Computed values

ordered Hf0.5Zr0.5SiSe4 [I-4m2, No. 119] by DFT (PBE) (remark: doubtful) -> average electron effective mass 0.19 m0
ordered PbZr0.5Hf0.5O3 [P4mm, No. 99] by MACE-MPA-0 (machine-learned potential) (remark: without LO-TO splitting) -> highest Γ-point phonon frequency 736 cm⁻¹
TiCd2 [P63/mmc, No. 194] by DFT (PBE) -> magnetization M 0.5 μB/atom
Ni9Zn3B2C3 [P-62m, No. 189] by DFT (PBE) -> maximum site-projected spin moment 0.000 μ_B
ordered Cd0.8Zn0.2Se [I-4m2, No. 119] by HSEsol -> calculated Eg^dir 1.471 eV
BaNiSnTe4 [I-4, No. 82], +0.75% equibiaxial strain in (001) by DFT (PBE) -> perpendicular strain ε⊥ along the (001) normal -0.605 %
Bi2Te3, two-dimensional (2D) nanosheet by HSE06+D4 -> calculated electronic band gap 1.4 eV
SbAsN2, two-dimensional (2D) nanosheet, both in-plane lattice constants changed by +1.5% by PET-MAD-S 1.6+D3(BJ) (machine-learned potential) -> strain energy per atom 3.810 meV/atom, average in-plane stress (tensile positive) 1.261 N/m
rock-salt NaCl [Fm-3m], -3% uniaxial strain along [111] by PBEsol+D3 -> calculated electronic band gap 4.9 eV [experiment: unstrained NaCl (Fm-3m): band gap 8.6 eV (298 K)]
alpha-CsPbBr3, -1.2% [110] uniaxial strain by HSE06@PBE -> calculated Eg^dir 2.345 eV
MnPbSnO5 [C2/m, No. 12] by PBE+U -> E_form -1.6 eV atom⁻¹
InNbO4 [Cmmm, No. 65] by MACE-MPA-0 (machine-learned potential) -> V/N 13 Å3/atom [experiment: InNbO4 (P2/c): volume 11.96 Å³/atom (diffraction)]
CdHfO3 [Cm, No. 8] by DFT (PBE) -> V/N 13 Å3/atom
AuCuSn2 [R3, No. 146], +2% equibiaxial strain in (0001) by DFT (PBE) -> electronic density of states near the Fermi level (within about 0.4 eV) 0.395 states/eV per atom, strain energy per atom 6.716 meV/atom, mean biaxial stress (tension positive) 2.593 GPa
Sc2AlN3 [I-4m2, No. 119] by DFT (PBE) -> wavenumber of the lowest-lying optical phonon at the Brillouin zone centre (negative if imaginary) 175.4 cm⁻¹, average electronic part of the relative permittivity 6.210
CaCuOSe [Pmmm, No. 47] by DFT (PBEsol) -> V/N 18 Å3/atom
K2Br3 [R-3c, No. 167] by PBE+D4 (remark: doubtful: it includes the strain energy of another functional's geometry) -> E_form -1.4 eV atom⁻¹
KMgAs [P4/nmm, No. 129] by DFT (PBE) -> calculated Eg^dir 1.343 eV
AuIn [P4/mmm, No. 123], uniaxial strain ∥ [001]: +3%, transverse dimensions constant by MACE-MPA-0 (machine-learned potential) -> wavenumber of the lowest-lying optical phonon at the Brillouin zone centre (negative if imaginary) 41.47 cm⁻¹
AuCu3 [R-3m, No. 166] by EAM (force field) -> V/N 13 Å3/atom [experiment: AuCu3 (Pm-3m): volume 13.08 Å³/atom (diffraction)]
TaNb2VO10 [Pm, No. 6] by DFT (PBE) -> average electron effective mass 1.75 m0
La2BiAlO6 [R-3, No. 148] by SevenNet-l3i5 (machine-learned potential) -> V/N 14 Å3/atom
ordered Mg0.5Cd0.25Zn0.25Se [Cm, No. 8] by DFT (PBE) -> E_form -0.9 eV atom⁻¹
WC [P63mc, No. 186], in the unit cell of WN by SCAN -> average vF 4.040 10⁵ m/s
Pt2Al3 [P-3m1, No. 164] by DFT (PBEsol) -> electronic density of states near the Fermi level (within about 0.2 eV) 0.178 states/eV per atom
HfNbP2 [P-6m2, No. 187], -0.75% [1-100] uniaxial strain by DFT (PBEsol) -> V/N 17 Å3/atom
Ge5Si2C3 [R3m, No. 160], +3.6% [0001]/[11-20] shear strain by DFT (PBE) -> mean nearest-neighbour distance 2.064 Å, shortest center-to-vertex distance in the Si coordination polyhedron 1.889 Å, d_max from Si to its first coordination shell 2.079 Å
ordered Li2Sn0.5Si0.5P2 [Amm2, No. 38], at 12 GPa by DFT (PBEsol) -> d_max from Li to its first coordination shell 2.444 Å, volume strain εV -16.48 %
TiO2(B), +1.5% equibiaxial strain in (100) by DFT (PBEsol) -> strain energy per atom 4.537 meV/atom, mean biaxial stress (tension positive) 4.197 GPa
CdMnSb2 [P4/nmm, No. 129] by DFT (r2SCAN) (remark: doubtful) -> electronic density of states near the Fermi level (within about 0.2 eV) 0.368 states/eV per atom
ZnSn3Te4 [Pm-3m, No. 221] by SevenNet-0 (machine-learned potential) -> bulk modulus B 37 GPa
Sn2Ge5Si5 [P3m1] by GFN1-xTB (tight binding) -> V/N 25 Å3/atom